{"compound": "AuO2Rh", "space_group": "No. 166", "method": "r2SCAN", "elastic constant C33 [GPa]": 394.7, "elastic constant C44 [GPa]": 30.09, "Poisson's ratio (Hill average)": 0.377, "longitudinal speed of sound in a polycrystal [km/s]": 4.870, "transverse speed of sound in a polycrystal [km/s]": 2.167, "elastic Debye temperature [K]": 311.7}
{"compound": "sulphur", "space_group": "No. 63", "method": "HSE06+D3", "lowest optical phonon at the zone centre (negative if imaginary) [cm⁻¹]": -78.38}
{"compound": "Cd2Fe3Si", "space_group": "R-3m", "system": "+1.6% biaxial strain in the (0001) plane", "method": "PBEsol", "density of states within about 0.2 eV of the Fermi level [states/eV per atom]": 0.762, "spin polarisation near the Fermi level [%]": -53.59, "largest spin moment on one atom [μB]": 2.037, "mean in-plane stress, positive in tension [GPa]": 3.868}
{"compound": "rock-salt CaO", "space_group": "Fm-3m", "system": "-1.6% biaxial strain in the (111) plane", "method": "r2SCAN", "lattice constant a [Å]": 4.759, "density [g/cm³]": 3.458, "mean distance to the nearest neighbour [Å]": 2.379, "shortest distance from O to its first shell of neighbours [Å]": 2.379, "longest distance from O to its first shell of neighbours [Å]": 2.379, "strain normal to the (111) plane [%]": 0.920, "measured": "unstrained CaO (Fm-3m): a = 4.811 Å; unstrained CaO (cubic, Fm-3m): density = 3.4 g/cm³ (293 K)"}
{"compound": "zinc germanium nitride", "space_group": "No. 166", "method": "r2SCAN", "volume [Å³ per atom]": 10, "measured": "ZnGeN2 (Pna21): volume = 11.40 Å³/atom (diffraction)"}
{"compound": "CaCsF6Sc", "space_group": "No. 174", "method": "PET-MAD-S 1.6 (machine-learned potential)", "shear modulus (Hill average) [GPa]": 30.74, "Young's modulus (Hill average) [GPa]": 81.70, "elastic constant C11 [GPa]": 95.35, "elastic constant C12 [GPa]": 57.04, "elastic constant C13 [GPa]": 66.11, "elastic constant C33 [GPa]": 184.4}
{"compound": "Ga2InSeTe2", "space_group": "No. 8", "system": "-1.5% biaxial strain in the (001) plane", "method": "r2SCAN+D3(BJ)", "lattice constant a [Å]": 17.18, "lattice constant b [Å]": 4.009, "lattice constant c [Å]": 11.19, "density [g/cm³]": 5.388, "mean distance to the nearest neighbour [Å]": 2.558, "shortest distance from Se to its first shell of neighbours [Å]": 2.459}
{"compound": "RbGeSbBr6", "space_group": "P312", "system": "+2% uniaxial strain along [0001], other dimensions held", "method": "r2SCAN+D3(BJ)-ATM", "mean electronic relative permittivity": 3.736, "long-wavelength refractive index (mean over directions)": 1.933}
{"compound": "BaSb2O6", "space_group": "Pbam", "method": "N12", "lowest optical phonon at the zone centre (negative if imaginary) [cm⁻¹]": 66.66}
{"compound": "MgO", "space_group": "Fm-3m", "system": "+4.5% shear strain between [001] and [110]", "method": "r2SCAN", "remark": "without LO-TO splitting", "highest zone-center phonon [cm⁻¹]": 399, "measured": "unstrained MgO (rocksalt, Fm-3m): highest zone-centre phonon = 396.5 cm⁻¹ (single crystal, 295 K, infrared reflectance)"}
{"compound": "ordered CaCu2Te1.5Se0.5", "space_group": "No. 8", "method": "PBEsol", "remark": "without LO-TO splitting", "highest zone-center phonon [cm⁻¹]": 205}
{"compound": "CNbSnW", "space_group": "No. 187", "method": "LDA (VWN)", "density of states within about 0.2 eV of the Fermi level [states/eV per atom]": 0.665}
{"compound": "Pb2InNbO6", "space_group": "Fm-3m", "method": "r2SCAN", "lowest optical phonon at the zone centre (negative if imaginary) [cm⁻¹]": -175.1, "mean electronic relative permittivity": 6.162, "long-wavelength refractive index (mean over directions)": 2.482, "birefringence (extraordinary less ordinary index)": 0.000}
{"compound": "BrI3Sn", "space_group": "No. 4", "system": "at 3 GPa", "method": "r2SCAN+D3(BJ)", "remark": "doubtful", "lowest optical phonon at the zone centre (negative if imaginary) [cm⁻¹]": 17.74}
{"compound": "Hf2MgTi", "space_group": "No. 123", "method": "RPA@r2SCAN", "formation energy [eV per atom]": 0.1}
{"compound": "La2Mn2O3S2", "space_group": "No. 139", "method": "PBEsol", "remark": "not the ground state", "magnetic moment [μB per atom]": 0.9}
{"compound": "gallium niobate", "space_group": "No. 63", "system": "on the lattice of LuNbO4", "method": "r2SCAN", "lowest optical phonon at the zone centre (negative if imaginary) [cm⁻¹]": -185.2, "mean electronic relative permittivity": 3.673, "long-wavelength refractive index (mean over directions)": 1.917}
{"compound": "magnesium cyanamide", "space_group": "No. 166", "method": "GW (G₀W₀@PBE)", "computed band gap [eV]": 6.0}
{"compound": "Cl2HgO2PbSn", "space_group": "No. 8", "method": "PBEsol", "bulk modulus [GPa]": 29}
{"compound": "AuSbSn2", "space_group": "No. 166", "system": "+3% biaxial strain in the (0001) plane", "method": "AM05", "density of states within about 0.2 eV of the Fermi level [states/eV per atom]": 0.452, "mean Fermi velocity [10⁵ m/s]": 9.203, "energy relative to the unstrained cell [meV/atom]": 5.278, "mean in-plane stress, positive in tension [GPa]": 1.310}
{"compound": "GePbS6Se2Zr2", "space_group": "No. 8", "method": "r2SCAN+D3(BJ)", "density [g/cm³]": 4.753, "mean distance to the nearest neighbour [Å]": 2.387, "lattice constant a [Å]": 14.25, "lattice constant b [Å]": 3.684, "lattice constant c [Å]": 10.82, "β of the conventional cell [°]": 90.40}
{"compound": "Ga3B2NAs4", "space_group": "R3m", "method": "r2SCAN", "remark": "without LO-TO splitting", "highest zone-center phonon [cm⁻¹]": 650}
{"compound": "Co2NbRh", "space_group": "No. 123", "method": "r2SCAN", "density of states within about 0.2 eV of the Fermi level [states/eV per atom]": 0.696, "mean Fermi velocity [10⁵ m/s]": 3.481, "Drude plasma energy (mean over directions) [eV]": 4.806, "Drude plasma energy (in the basal plane) [eV]": 4.754, "Drude plasma energy (along c) [eV]": 4.907, "resistivity times mean free path, ρλ (mean over directions) [10⁻¹⁶ Ω m²]": 10.14}
{"compound": "CaBiS3", "space_group": "C2/m", "system": "on the lattice of CaBiSe3", "method": "r2SCAN", "computed band gap [eV]": 1.9}
{"compound": "AsLaPt", "space_group": "No. 109", "system": "-1.5% biaxial strain in the (110) plane", "method": "HSE03", "computed band gap [eV]": 0.0}
{"compound": "lithium orthothiophosphate", "space_group": "No. 121", "system": "on the lattice of Li3PSe4", "method": "r2SCAN+D3(BJ)", "remark": "without LO-TO splitting", "highest zone-center phonon [cm⁻¹]": 508}
{"compound": "HgZn4Te3S2", "space_group": "P1", "method": "r2SCAN", "electron effective mass [electron masses]": 0.12}
{"compound": "IrNb6Rh", "space_group": "No. 200", "method": "PET-OMAD-S (machine-learned potential)", "formation energy [eV per atom]": -0.3}
{"compound": "AlAs3BGa", "space_group": "No. 156", "system": "at 2.5 GPa", "method": "r2SCAN", "lowest optical phonon at the zone centre (negative if imaginary) [cm⁻¹]": 62.39, "mean lattice thermal conductivity at 300 K [W/(m K)]": 32.74, "lattice thermal conductivity across the c axis at 300 K [W/(m K)]": 35.82, "lattice thermal conductivity along the c axis at 300 K [W/(m K)]": 26.57, "mean lattice thermal conductivity at 300 K with a single isotope of each element [W/(m K)]": 33.31}
{"compound": "In7Sn3", "space_group": "C2/m", "method": "HSE06", "volume [Å³ per atom]": 27}
{"compound": "Ag2Al3Ta", "space_group": "No. 99", "method": "EAM (force field)", "remark": "doubtful: it relaxed to a cell whose proportions differ from the given one's by over 8%", "lowest optical phonon at the zone centre (negative if imaginary) [cm⁻¹]": 40.48}
{"compound": "InIr2Ta", "space_group": "No. 225", "method": "OFR2", "formation energy [eV per atom]": -0.2}